First-principles data

With DFT-PBEsol, we obtain for BiSbMnFeO6 [R3] (remark: doubtful) a density of states within about 0.4 eV of the Fermi energy of 0.351 states/eV per atom and a spin polarization near the Fermi level of -91.13 %.
With PBEsol+D3, we obtain for Cd2HgSeTe2 [#156] a theoretical VBM–CBM gap of 0.00 eV.
With DFT (r2SCAN), we obtain for the (1 1 0) surface plane of orthorhombic tridymite (SiO2) [#20] (13.0 Å thick film) an EA of 4.65 eV. In the lab, SiO2 (amorphous) shows an electron affinity of 0.9 eV (300 K, approximate).
With r²SCAN+rVV10, we obtain for Lu3ScAu4Sn4 [#215] a V/N of 23.3 A^3/atom.
Calculations on the (11-20) surface plane of PbSi2 [#156] (4.2 Å thick film) with rev-vdW-DF2 yield a theoretical VBM–CBM gap of 0.56 eV.
With WC, we obtain for hafnium at the tungsten position (HfW) in ordered W0.4Mo0.6N [#187] (12.5% Hf-doped) a density of states within about 0.4 eV of the Fermi energy of 0.504 states/eV per atom.
Calculations on the (1 0 0) surface plane of ordered Hf0.5Ti0.5O2 [#12] (5.0 Å thick film) with DFT-PBEsol yield an ionization potential (IP) of 5.97 eV.
Calculations on the (0 0 1) surface plane of W2Mo [#139] (9.4 Å thick film) with DFT-PBEsol yield a surface energy σ of 4.33 J m⁻².
Calculations on sulfur at the nitrogen position (SN) (next to 4 Hf and 2 Zr) in ordered Hf0.75Zr0.25N [#221] (site fraction 1/16) with DFT (r2SCAN) (remark: doubtful) yield a substitution energy E_sub of 2.96 eV.
With DFT-PBEsol, we obtain for the neutral oxygen vacancy (VO) in Cu2O [#166] (oxygen-rich, 24 atoms/cell) a defect formation energy of 2.57 eV.
With DFT (LDA), we obtain for an atomically thin sheet of ordered Sb2Se1.5Te1.5 [#8] (1L) a cleaving energy of 0.27 J m⁻².
With DFT-PBE, we obtain for the (1 0 0) surface plane of Ti2CoNiSi2 [#31] (5.5 Å thick film) an average nearest-neighbor distance ⟨dNN⟩ of 2.376 Å, a height difference between the highest and lowest nuclei in the film of 4.011 Å and a minimum distance between any two atoms of 2.284 Å.
Calculations on the (10-10) surface plane of ordered Mg0.5Zn0.5Se [#166] (5.5 Å thick film) with r²SCAN+rVV10 yield an ionization potential (IP) of 5.25 eV.
With DFT (LDA), we obtain for the (11-20) surface plane of Y2ScAlO6 [#187] (7.0 Å thick film) a theoretical lowest direct bandgap of 3.151 eV.
Calculations on FeB-type YNi with PET-OMAD-S (machine-learned potential) yield a V/N of 19.4 A^3/atom. In the lab, it shows a volume of 20.34 Å³/atom (diffraction).
Calculations on silicon at the gallium position (SiGa) in ordered In0.5Al0.25Ga0.25As0.25Sb0.75 [#38] (site fraction 1/4) with DFT-PBEsol yield an a-axis lattice constant of 4.435 Å, a cell length b of 8.787 Å, a unit-cell parameter c of 12.39 Å, an average nearest-neighbor distance at the 4-coordinate dopant site of 2.579 Å and a per-atom volume change ΔV/V0 of 0.113 %.
Calculations on moissanite-6H (SiC) with PBE0 yield a theoretical largest energy gap near the Fermi level of 3.700 eV and a theoretical HOMO-LUMO energy gap ΔEHL of 3.700 eV. When it is measured, the band gap is 3.0 eV (6H, UV-Vis-NIR transmission).
Calculations on P substituting for Se in Sb4SeS5 [P21/m] (1 in 4) with PET-OMat-S (machine-learned potential) yield a substitution energy E_sub of 1.15 eV.
Calculations on tantalum at the niobium position (TaNb) in TiNbCo4 [#216] (site fraction 1/4) with DFT-PBE yield a density of states within about 0.4 eV of the Fermi energy of 1.511 states/eV per atom, a spin polarization near the Fermi level of -12.52 % and a maximum site-projected spin moment of 0.449 μB.
Calculations on Ti2NbVO8 [C222] with DFT-PBE yield a density of states within about 0.4 eV of the Fermi energy of 0.380 states/eV per atom, a spin polarization near the Fermi level of 80.19 %, a maximum site-projected spin moment of 1.589 μB and a ΔH_mix relative to TiVO4 (I-4m2) and TiNbO4 (I-4m2) of -42.27 meV/atom.
With DFT (r2SCAN), we obtain for gold at the platinum position (AuPt) in K2PtC2 [#164] (site fraction 1/6) an a-axis lattice constant of 5.143 Å, a unit-cell parameter c of 5.213 Å, an average nearest-neighbor distance at the 2-coordinate dopant site of 1.985 Å and a per-atom volume change ΔV/V0 of 0.662 %.
With DFT-PBEsol, we obtain for a neutral Ru-on-Se antisite in RuSeTe [Pmn21] (24-atom cell, from the pure elements) (remark: doubtful: it includes the strain energy of another functional's geometry) a defect formation energy of 3.53 eV.
With MACE-MPA-0 (machine-learned potential), we obtain for the neutral nitrogen vacancy (VN) (next to 3 Mo and 3 W) in ordered W0.25Mo0.75N [#164] (32-site supercell, all Δμ = 0 relative to the elemental phases) a defect formation energy of 1.41 eV.
With DFT-PBEsol, we obtain for NbW2CN2 [#187] (remark: doubtful) a density of states within about 0.4 eV of the Fermi energy of 0.271 states/eV per atom.